Crystal & Space group & Case & Functional & Result & experiment \\
\hline
AgCuCl2 & R-3m & - & DFT-PBEsol & heat of formation -0.3 eV per atom & - \\
MnCoGe & P63/mmc & +2% biaxial strain in the (0001) plane & DFT (LDA) & N(E) within ~0.2 eV of E$_F$ 0.725 states/eV per atom; electron spin polarization in an energy window around E$_F$ -5.72 %; maximum local spin moment 2.929 Bohr magnetons & MnCoGe (hexagonal Ni2In-type, P63/mmc): ordered moment = 2.4 μB (for Mn, NMR) \\